PbSiO3 (Pm-3m) (+0.8% biaxial strain in the (111) plane) was studied in PET-OMat-S (machine-learned potential), where its energy relative to the unstrained cell equals 2.033 meV/atom and its mean in-plane stress, positive in tension equals 3.876 GPa.

Within DFT-HSE06, trigonal PbGe2SiO8 (P3m1, no. 156) is found to have a theoretical smallest direct gap of 3.022 eV.

Within DFT-PBE, orthorhombic CsO (Immm, no. 71) (keeping the RbO lattice) is found to have a lowest optical phonon at the zone centre (negative if imaginary) of 80.60 cm⁻¹.

monoclinic ScGa2Y3N6 (C2/m, no. 12) was studied in DFT-PBEsol, where its transverse speed of sound in a polycrystal equals 3.363 km/s and its elastic Debye temperature equals 487.9 K.

Within WC, TiN is found to have a density of states within about 0.2 eV of the Fermi level of 0.404 states/eV per atom and a mean Fermi velocity of 7.307 10⁵ m/s.

rhombohedral LuPb2TaO6 (R3, no. 146) was studied in MACE-MPA-0 (machine-learned potential), where its bulk modulus equals 111 GPa.

orthorhombic ScTaO4 (Cmmm, no. 65) (-3.6% biaxial strain parallel to (001)) was studied in MACE-MPA-0 (machine-learned potential), where its volume equals 11.6 Å³ per atom.

orthorhombic MgCu2O3 (Imm2, no. 44) was studied in DFT-PBE, where its volume equals 11.9 Å³ per atom. As measured, MgCu2O3 (Pmmn) has a volume of 9.94 Å³/atom (diffraction).

Within DFT-r2SCAN, cubic Cs2ReCl6 (Fm-3m, no. 225) is found to have a theoretical band gap of 1.81 eV.

Within PET-OMAD-S (machine-learned potential), tetragonal MgPd6Au (P4/mmm, no. 123) is found to have a shear modulus (Hill average) of 47.05 GPa, a Young's modulus (Hill average) of 128.9 GPa, an elastic constant C11 of 194.4 GPa, an elastic constant C12 of 151.3 GPa, an elastic constant C13 of 149.4 GPa and an elastic constant C33 of 194.3 GPa.

Within DFT-PBEsol, In2GeHfO7 (Cm) (-1.5% biaxial strain in the (001) plane) is found to have an electron effective mass of 0.37 electron masses.

trigonal HfTaVN3 (P3m1, no. 156) was studied in DFT-PBEsol, where its density of states within about 0.2 eV of the Fermi level equals 0.559 states/eV per atom.

orthorhombic Y2Se2HI (Pmm2, no. 25) was studied in DFT (LDA) (remark: doubtful: it includes the strain energy of another functional's geometry), where its formation energy equals -1.67 eV per atom.

Within HSEsol, CdSn5S6 (Pm) (+0.75% biaxial strain in the (010) plane) is found to have a theoretical band gap of 0.94 eV.

Within DFT (LDA), tetragonal SnSi2 (I-4m2, no. 119) (-0.75% biaxial strain parallel to (001)) is found to have an energy relative to the unstrained cell of 1.129 meV/atom and a mean in-plane stress, positive in tension of -1.027 GPa.

Within GW (G0W0 from PBE), BC2N (Pmm2) is found to have a theoretical band gap of 2.98 eV. Experiment gives BC2N (phase not stated) a band gap of 2.0 eV.

cubic In4SbAs3 (P-43m, no. 215) was studied in PBE+D3, where its shear modulus (Hill average) equals 22.80 GPa, its Young's modulus (Hill average) equals 59.27 GPa, its elastic constant C11 equals 69.64 GPa, its elastic constant C12 equals 39.15 GPa and its elastic constant C44 equals 29.86 GPa.

cubic Si4Ge3C (P-43m, no. 215) (-1.5% [111] uniaxial strain) was studied in PET-OMAD-S (machine-learned potential), where its volume equals 17.8 Å³ per atom.

hexagonal CsLiS (P63/mmc, no. 194) was studied in PET-OMAD-S+D3(BJ) (machine-learned potential), where its bulk modulus equals 28 GPa.

Within PET-OMat-S (machine-learned potential), h-MgO (P63/mmc) (-0.8% biaxial strain in the (11-20) plane) is found to have an energy relative to the unstrained cell of 0.823 meV/atom and a mean in-plane stress, positive in tension of -1.452 GPa.

trigonal In2BP2As (P-3m1, no. 164) was studied in DFT (LDA), where its formation energy equals 0.32 eV per atom.

monoclinic HfTi2Ni2Si3 (Pm, no. 6) was studied in PET-OMat-S (machine-learned potential), where its volume equals 14.7 Å³ per atom.

A two-dimensional (2D) nanosheet of WS2 (uniaxial Δa/a_0 = +3%, with a the shortest lattice vector) was studied in MACE-MPA-0 (machine-learned potential), where its lowest optical phonon at the zone centre (negative if imaginary) equals 255.7 cm⁻¹.

Within GFN1-xTB (tight binding), rhombohedral Si5C3Ge2 (R3m, no. 160) (at 10 GPa) is found to have a volume of 14.5 Å³ per atom.